With DFT-HSE06, we obtain for monoclinic MoV3O8 (space group C2/m) a maximum spin magnetic moment on a single atom of 1.707 Bohr magnetons.
With GFN1-xTB (tight binding), we obtain for rhombohedral TiSi4C5 (space group R3m) (biaxial ε∥ = +2%, (0001) plane) an atomic volume of 11.6 Å3/atom.
With PET-OMat-S (machine-learned potential), we obtain for monoclinic PtPd2NiGe4 (space group Pm) (uniaxial strain ∥ [100]: -1%) an atomic volume of 16.0 Å3/atom.
Calculations on hexagonal BeSc2P2Te (space group P-6m2) with DFT-r2SCAN (remark: without LO-TO splitting) yield a highest Γ-point phonon frequency of 910 1/cm.
Calculations on tetragonal Sr2TiZnO6 (space group P4/mmm) with MACE-MPA-0 (machine-learned potential) (remark: without LO-TO splitting) yield a highest Γ-point phonon frequency of 601 1/cm.
With DFT-HSE06, we obtain for rhombohedral MoAsF (space group R3m) (uniaxial strain ∥ [1-100]: +0.75%) a computed bandgap energy of 1.84 eV.
With PET-MAD-S 1.6 (machine-learned potential), we obtain for tetragonal ordered Li2TiSi0.5Ge0.5O5 (space group P-4m2) (biaxial ε∥ = +3.6%, (001) plane) an elastic strain energy of 15.07 meV/atom and an avg. in-plane stress (+ = tension) of 6.247 GPa.
Calculations on tetragonal MgSnP2 (space group I-42d) with GLLB-SC yield an electron band mass of 0.19 m_0.
With revPBE, we obtain for hexagonal Y2O3 (space group P-3m1) an electron band mass of 0.80 m_0.
With DFT-PBE, we obtain for MgLaHg2 (space group Fm-3m) (-1% uniaxial strain along [110]) a D(E) averaged from about 0.2 eV below to about 0.2 eV above EF of 0.496 states/eV per atom, a mean magnitude of the group velocity on the Fermi surface of 7.129 10⁵ m/s, an elastic strain energy of 0.397 meV/atom and a uniaxial normal stress (compression negative) of -0.495 GPa.
With DFT-PBEsol, we obtain for rock-salt TiC (space group Fm-3m) an atomic volume of 9.9 Å3/atom. When it is measured, the volume is 10.13 Å³/atom (diffraction).
With MACE-MPA-0+D3(BJ) (machine-learned potential), we obtain for trigonal MgZn2Se3 (space group P3m1) a formation enthalpy of -0.86 eV per atom.
With DFT-PBE, we obtain for rhombohedral Li2TaSbO6 (space group R3) (at 3 GPa) an atomic volume of 10.5 Å3/atom.
Calculations on orthorhombic ordered Sn0.5Si0.5 (space group Pmma) with DFT-PBEsol yield a lattice parameter a of 4.248 Å, a cell parameter along the b axis of 4.161 Å, a length of lattice vector c of 12.05 Å, a D_calc of 4.579 g/cm³, a mean NN distance of 2.546 Å and a shortest Si–neighbor distance in the first coordination shell of 2.425 Å.
Calculations on cubic WO3 (uniaxial strain ∥ [001]: -0.8%) with SevenNet-l3i5 (machine-learned potential) yield an atomic volume of 14.3 Å3/atom. When unstrained WO3 (P21/c) is measured, the volume is 13.24 Å³/atom (diffraction).
Calculations on bcc Fe (space group Im-3m) (uniaxial strain ∥ [001]: +2.4%) with DFT-PBEsol yield a D_calc of 8.516 g/cm³, a mean NN distance of 2.419 Å, a shortest Fe–neighbor distance in the first coordination shell of 2.419 Å, a largest Fe–ligand distance in the first coordination shell of 2.419 Å and a mean transverse normal strain of -0.806 %. Experiment gives unstrained Fe (α (bcc), Im-3m) a density of 7.86 g/cm³.
With PET-OMat-S (machine-learned potential), we obtain for tetragonal ordered Al0.5Ga0.5N (space group P4/mmm) a C44 of 228.7 GPa.
Calculations on tetragonal ZnSn3O4 (space group P4mm) (lattice parameters set to CdSn3O4 values) with optB88-vdW yield a computed direct gap Eg,dir of 1.608 eV.
Calculations on Mn2AlO3F (space group Pnma) with DFT-r2SCAN yield a maximum spin magnetic moment on a single atom of 4.580 Bohr magnetons.
Calculations on monoclinic Pt3NiGe2Si2 (space group Pm) (uniaxial strain ∥ [010]: +1.2%) with DFT-PBE yield an atomic volume of 15.4 Å3/atom.
Calculations on orthorhombic Sc2PbSnO6 (space group Pmm2) with DFT-PBEsol yield an electron band mass of 0.82 m_0.
With MACE-MPA-0 (machine-learned potential), we obtain for Cr2GaC MAX phase (space group P63/mmc) (-1.5% uniaxial strain along [1-100]) an elastic strain energy of 2.098 meV/atom and a uniaxial normal stress (compression negative) of -4.021 GPa.
With DFT-r2SCAN, we obtain for rhombohedral V3MoO6 (space group R3) (ε_biax = +2.4% in the (0001) plane, all other strains zero) an avg. in-plane stress (+ = tension) of 9.829 GPa.
With PET-OMAD-S (machine-learned potential), we obtain for rhombohedral Li2SnMoO6 (space group R3) (remark: without LO-TO splitting) a highest Γ-point phonon frequency of 823 1/cm.